Calculated properties

PBE+D3(BJ) run on tetragonal zirconium silicon selenide (space group P4/nmm) finished: volume = 18.0 Å³/atom; vs experimental value: volume = 18.30 Å³/atom (diffraction)
SevenNet-l3i5 (machine-learned potential) run on InGaCuO4 (space group R3m), +2% uniaxial strain along [0001] finished: volume = 12.0 Å³/atom
GGA-PBE run on rhombohedral Sn₂SSe (space group R3̄m) finished: volume = 26.3 Å³/atom
GGA-PBEsol run on monoclinic TiIr₃O₈ (space group C2/m), +3.6% uniaxial strain along [010] finished: volume = 10.7 Å³/atom
PET-OMat-S (machine-learned potential) run on rhombohedral Ga₄PbSi (space group R3m), -1% uniaxial strain along [0001] finished: volume = 22.4 Å³/atom
GGA-PBE run on Ta2MoOs (space group Fm-3m), +3% biaxial strain in the (001) plane finished: volume = 17.1 Å³/atom
Stillinger-Weber (force field) run on rhombohedral Cd₃ZnS₃Se (space group R3m) finished: volume = 24.3 Å³/atom
GGA-PBE run on trigonal GaAlNP (space group P3m1) finished: volume = 15.7 Å³/atom
GGA-PBE run on tetragonal InSc₂N₃ (space group I4/mmm) finished: volume = 12.1 Å³/atom
MACE-MPA-0 (machine-learned potential) run on hexagonal cadmium telluride (space group P6₃mc) finished: volume = 36.8 Å³/atom; vs experimental value: CdTe (F-43m): volume = 34.01 Å³/atom (diffraction)
PET-OMat-S (machine-learned potential) run on tetragonal MoIrO₆ (space group P4/mmm) finished: volume = 13.7 Å³/atom
r²SCAN run on cubic zirconium silicate (space group F4̄3m) finished: volume = 23.3 Å³/atom; vs experimental value: ZrSiO4 (I41/amd): volume = 10.90 Å³/atom (diffraction)